Calculated properties

orthorhombic Ru1 V4 W1 (space group Cmmm), (001) biaxial strain, ε = -1%
functional: DFT-HSE06
volume: 13 Å³ per atom

monoclinic Br1 Cl1 I1 Li3 (space group Cc), (100) biaxial strain, ε = -0.75%
functional: DFT-r2SCAN
volume: 26 Å³ per atom

GdTeSe2O (space group P4/nmm), +2.4% shear strain between [100] and [001]
functional: DFT-PBEsol
remark: without LO-TO splitting
top optical phonon: 442 cm⁻¹

tetragonal Pd7 Ti1 (space group I4/mmm), (100)-plane biaxial strain: +2.4%, cell clamped out of plane
functional: PET-OMAD-S (machine-learned potential)
remark: without LO-TO splitting
top optical phonon: 208 cm⁻¹

hexagonal MnGe (manganese monogermanide) (space group P6/mmm)
functional: optB88-vdW+SOC
net moment: 1.0 μB per atom
lab value: MnGe (cubic B20 (FeSi type), P213): saturation moment per atom 1 μB (ceramic, high-field magnetisation)

SrRhGe3 (space group I4mm)
functional: DFT-r2SCAN
density: 6.738 g/cm³
mean distance to the nearest neighbour: 2.613 Å
lattice constant a: 4.459 Å
lattice constant c: 10.12 Å
mean distance from the Rh site to its 5 nearest neighbours: 2.457 Å

monoclinic NbP2 (niobium diphosphide) (space group C2/m), +3.6% [010] uniaxial strain
functional: PET-OMat-S (machine-learned potential)
volume: 17 Å³ per atom

monoclinic La1 Mo2 N6 Y1 (space group Pm)
functional: M06-HF
calculated band gap: 7.9 eV